Simulation summary

PbZnNCl (No. 156) (under biaxial strain of +3% in the (0001) plane) was studied in GW (G0W0@PBE), where its computed lowest direct bandgap equals 2.529 eV.
As measured, AlSb (F-43m) has a volume of 28.86 Å³/atom (diffraction). Within DFT (PBE), wurtzite AlSb is found to have an atomic volume of 30 Å3/atom.